SmNiSi3 (space group Cmmm) by DFT-PBE => atomic volume 17 Å³ per atom
Cd3Se2Te (space group P3m1) by DFT-PBEsol => atomic volume 31 Å³ per atom
SnWO5 (tin tungsten oxide) (space group Pmn2_1), +3% axial strain in the [100] direction by DFT-PBE => atomic volume 15 Å³ per atom
Au3Ge (gold germanide) (space group Fm-3m), at 10 gigapascals by DFT-r2SCAN => atomic volume 17 Å³ per atom
TaNbO5 (space group Pmn21) by DFT (LDA) => atomic volume 14 Å³ per atom
Nb6PtPd intermetallic (space group P4/mmm) by PET-OMat-S (machine-learned potential) => atomic volume 18 Å³ per atom
Sc2Pd3Al3 intermetallic (space group P-4m2) by MACE-MPA-0 (machine-learned potential) => atomic volume 17 Å³ per atom
rhombohedral perovskite lanthanum aluminium oxide, at 2 gigapascals by DFT-PBEsol => atomic volume 11 Å³ per atom [experiment: LaAlO3 (R-3c) at ambient pressure: volume 10.85 Å³/atom (diffraction)]
NiAgIn2 intermetallic (space group P2/m) by DFT-PBEsol => atomic volume 19 Å³ per atom
Pb5SnSe6 (lead tin selenide) (space group P2/m), -0.8% biaxial strain parallel to (010) by PET-OMat-S (machine-learned potential) => atomic volume 29 Å³ per atom
platinum (space group Fm-3m), +0.8% biaxial strain parallel to (001) by MEAM (force field) => atomic volume 15 Å³ per atom [experiment: unstrained Pt (Fm-3m): volume 15.09 Å³/atom (diffraction)]
WReS4 (tungsten rhenium sulfide) (space group P-6m2) by rev-vdW-DF2 => atomic volume 18 Å³ per atom
beta-MgPd3 (space group Pm-3m) by DFT-r2SCAN => atomic volume 15 Å³ per atom
Fe7Co intermetallic (space group Cmmm) by DFT-r2SCAN => atomic volume 12 Å³ per atom
Mn2SiO4 (space group I-42m) by DFT (LDA) (remark: not the ground state) => atomic volume 13 Å³ per atom [experiment: Mn2SiO4 (Pnma): volume 11.61 Å³/atom (diffraction)]
ScTlAs2 (scandium thallium arsenide) (space group P3m1), at 4 gigapascals by PET-OMat-S (machine-learned potential) => atomic volume 25 Å³ per atom
OsGe (osmium germanide) (space group P2_13), -0.8% biaxial strain parallel to (111) by DFT-PBE => atomic volume 15 Å³ per atom
CoFe intermetallic (space group R-3m), initial symmetry R-3m by PET-OMat-S (machine-learned potential) => atomic volume 11 Å³ per atom [experiment: CoFe (Pm-3m): volume 11.66 Å³/atom (diffraction)]
PbSrHf2O6 (lead strontium hafnium oxide) (space group P4/mmm), at 3 gigapascals by PET-OMat-S (machine-learned potential) => atomic volume 14 Å³ per atom
Ba2HfRuO6 (barium hafnium ruthenium oxide) (space group Fm-3m), -0.75% axial strain in the [001] direction by DFT-r2SCAN => atomic volume 14 Å³ per atom
ilmenite-type sodium metabismuthate by DFT-PBEsol => atomic volume 15 Å³ per atom [experiment: volume 14.30 Å³/atom (diffraction)]
GdRu2Ge2 (gadolinium ruthenium germanide) (space group I4/mmm) by SevenNet-0 (machine-learned potential) => atomic volume 18 Å³ per atom
InGaPAs (space group P3m1) by DFT-PBE => atomic volume 25 Å³ per atom
Na2YTe2F (space group Cmmm) by WC => atomic volume 28 Å³ per atom